monoclinic Cu6Sn5 by DFT (r2SCAN) -> shear modulus 42 GPa, tensile modulus 110 GPa [measured: shear modulus = 32.68 GPa (293 K, from Young's modulus and Poisson's ratio measured in compression), Young's modulus = 85.56 GPa (293 K, static compression test)]